Calculated properties

Within PBE+U, Na2CaFeF7 in Ima2 is found to have a cell parameter a of 11.22 Å, a b of 7.654 Å and a lattice parameter c of 7.921 Å. Within DFT-PBEsol, WSn3O8 in Pmmm (-0.5% biaxial strain in the (100) plane) (remark: doubtful) is found to have a near-Fermi-level density of states (DOS, window half-width ≈ 0.4 eV) of 0.333 states/eV per atom. Within DFT-PBEsol, MnCoPtNi in Pmm2 ((100) in-plane biaxial strain of +0.5%) is found to have a cell parameter a of 2.634 Å, a b of 3.597 Å, a lattice parameter c of 5.212 Å, a theoretical density of 12.36 g/cm^3, a mean distance to the closest neighbouring atom of 2.484 Å and a shortest Ni–neighbor distance in the first coordination shell of 2.519 Å. Within PET-OMAD-S (machine-learned potential), ScTi6Mo in P-6m2 (remark: without LO-TO splitting) is found to have a highest optical phonon frequency at Γ of 278 1/cm. In experiments on unstrained FeB (Pnma), the ordered moment is 1.1 μB (for Fe, 4 K, magnetisation). B27 iron monoboride ((001) in-plane biaxial strain of -1%) was studied in DFT-PBE, where its near-Fermi-level density of states (DOS, window half-width ≈ 0.2 eV) equals 0.801 states/eV per atom, its spin polarisation of the electronic states near the Fermi level equals -72.44 %, its max. atomic spin moment m_s equals 1.220 μB, its energy relative to the unstrained structure equals 2.617 meV per atom and its avg. in-plane stress (+ = tension) equals -5.135 GPa. Sm2Fe14Ga3C2 in C2/m was studied in DFT-PBE, where its enthalpy of formation equals -0.12 eV per atom. W2S3Se in P3m1 was studied in optB88-vdW, where its calculated E_g equals 0.00 eV. Within rev-vdW-DF2, PbGe2SnTe5 in P3m1 (at 2 GPa) (remark: doubtful) is found to have a near-Fermi-level density of states (DOS, window half-width ≈ 0.2 eV) of 0.484 states/eV per atom. Within PET-MAD-S 1.6 (machine-learned potential), NbTi3Si4 in Pmmm is found to have a Hill-averaged shear modulus G_H of 55.56 GPa, a Hill-averaged Young's modulus of 146.8 GPa, a Hill-averaged Poisson ratio of 0.321, a longitudinal wave speed c_L in a polycrystal of 6.565 km s⁻¹, a S-wave velocity of the polycrystalline material of 3.373 km s⁻¹ and an elastic Debye temperature θ_D of 457.8 K. As measured, unstrained SiO2 (amorphous, fused silica) has a band gap of 8.9 eV. Within BLYP, β-quartz silicon dioxide ((10-10) in-plane biaxial strain of +1.2%) is found to have a calculated E_g of 5.67 eV. Within DFT (LDA), K2Te in Fm-3m (+1% biaxial strain in the (110) plane) is found to have a calculated E_g^dir of 1.902 eV. CoFe in Cm (ε = +2.4% along [100], all other strain components zero) was studied in MEAM (force field), where its energy relative to the unstrained structure equals 5.710 meV per atom and its applied uniaxial stress (σ > 0 for tension) equals 6.435 GPa. Rb6ClBr5 in C2/m (+0.5% biaxial strain in the (100) plane) was studied in DFT-PBEsol, where its conduction-band effective mass equals 0.31 m_e. lead zirconate titanate 50/50 in Pmm2 ((010) in-plane biaxial strain of +1.5%, no out-of-plane cell relaxation) was studied in DFT-PBEsol, where its mean distance to the closest neighbouring atom equals 2.036 Å, its shortest Pb–neighbor distance in the first coordination shell equals 2.467 Å and its first-shell Pb bond distance (max.) equals 2.932 Å. Zr2SSe3 in P3m1 was studied in DFT-r2SCAN (remark: doubtful), where its near-Fermi-level density of states (DOS, window half-width ≈ 0.2 eV) equals 0.110 states/eV per atom. Nb2AsP in Cm (+2% strain applied along the [001] axis) was studied in WC, where its calculated E_g equals 0.00 eV.